First-principles data

Within r2SCAN+SOC, orthorhombic YRu2CP(1 0 0) surface (space group No. 63) (3.7 Å thick film) is found to have a computed bandgap of 0.00 eV.

triclinic Cu7GaAl4(0 0 1) surface (space group No. 2) (6.3 Å thick film) was studied in HSE06, where its computed bandgap equals 0.00 eV.

Within HSE06, a slab model of the (100) surface of ordered Hf0.5Ti0.5C (~10 Å slab cut parallel to {110} of the cubic parent structure, with Cr occupying the outermost Ti sites) is found to have a computed bandgap of 0.00 eV.

rhombohedral Sr2CaP2O8 (space group No. 166) was studied in GW (G₀W₀@r2SCAN), where its computed bandgap equals 8.53 eV.

monoclinic ZrTaW2C4(0 0 1) surface (space group No. 11) (9.0 Å thick film) was studied in HSE06, where its computed bandgap equals 0.00 eV.

Within HSE06, tetragonal Sc3SiN(1 0 0) surface (space group No. 127) (6.0 Å thick film) is found to have a computed bandgap of 0.00 eV.

Within MS-PBEl, a slab model of the (10-10) surface of Y3CuAl5 (≈12-Å-thick layer, indices in the ordered crystal's lattice basis) is found to have a computed bandgap of 0.00 eV.

Within HSE06, orthorhombic Sr3Al2SnGe (space group No. 44) is found to have a computed bandgap of 0.00 eV.

Within r2SCAN, monoclinic K2IrO4 (space group No. 12) is found to have a computed bandgap of 0.00 eV.

monoclinic CaSn2Se3(0 1 0) surface (space group No. 12) (12.7 Å thick film) was studied in HSE06, where its computed bandgap equals 0.92 eV.

Within HISS, orthorhombic Pb3Sn2SeTe4 (space group No. 44) is found to have a computed bandgap of 0.67 eV.

A slab model of the (100) surface of BaAl2S4 (barium aluminum sulfide) (~8 Å thick, indexed on the ordered crystal's axes, outermost S replaced by O) was studied in HISS, where its computed bandgap equals 4.76 eV.

CsRbNa2Cd2O4 (space group C2) was studied in evGW@r2SCAN, where its computed bandgap equals 3.33 eV.

Within TPSS, triclinic AlGa3Ge4O14 (space group No. 1) is found to have a computed bandgap of 3.17 eV.

Within HISS, tetragonal In2GaTe2Se(1 0 0) surface (space group No. 107) (6.3 Å thick film) is found to have a computed bandgap of 0.00 eV.

tetragonal SrLa2Ag(1 1 0) surface (space group No. 99) (8.0 Å thick film) was studied in HSE03, where its computed bandgap equals 0.00 eV.

tetragonal Y5PtAu4(1 0 1) surface (space group No. 123) (10.4 Å thick film) was studied in PBEsol, where its computed bandgap equals 0.00 eV.

The (110) surface of V4CrCo (space group P4/mmm) (8.2 Å film) was studied in r2SCAN, where its computed bandgap equals 0.00 eV.

inverse Heusler Mn2CoGa (space group No. 216) was studied in HSE06, where its computed bandgap equals 0.00 eV. In the lab, Mn2CoGa (F-43m) shows a band gap of 0 eV (metallic, no gap).

Within r2SCAN+SOC, rhombohedral Y3N2(11-20) surface (space group No. 166) (6.9 Å thick film) is found to have a computed bandgap of 0.00 eV.

rhombohedral Y3AlS (space group No. 166) was studied in PBEsol, where its computed bandgap equals 0.00 eV.

monoclinic GaAlSbAs (space group No. 8) was studied in GW (G₀W₀@r2SCAN), where its computed bandgap equals 1.14 eV.

Within HSE06, the (100) surface of NbPd (space group C2/m) (9.1 Å film) is found to have a computed bandgap of 0.00 eV.

monoclinic Nb2RuTe4(1 1 0) surface (space group No. 12) (10.6 Å thick film) was studied in HISS (remark: doubtful), where its computed bandgap equals 0.70 eV.

Within HISS, monoclinic La2YBiTe2 (space group No. 5) is found to have a computed bandgap of 0.00 eV.

CuAgNb2O6 (space group P21) was studied in r2SCANh, where its computed bandgap equals 1.50 eV.

Within PBEsol+DMFT, a slab model of the (001) surface of Nb2Cu (ca. 9 Å thick, outermost niobium exchanged for chromium) is found to have a computed bandgap of 0.00 eV.

Within sX-LDA, monoclinic InAlPAs (space group No. 8) is found to have a computed bandgap of 1.43 eV.

orthorhombic Mg2Co4As3P (space group No. 38) was studied in PBEsol, where its computed bandgap equals 0.00 eV.

tetragonal AgHg2GaS4 (space group No. 121) was studied in PBE0-1/3, where its computed bandgap equals 2.39 eV.

Within HSE06, the (001) surface of CaIn2Ir4Sn4 (space group I-42m) (14.5 Å film) is found to have a computed bandgap of 0.00 eV.

monoclinic FePt (iron platinum) (space group No. 12) was studied in LDA, where its computed bandgap equals 0.00 eV. As measured, FePt (P4/mmm) has a band gap of 0 eV (metallic, no gap).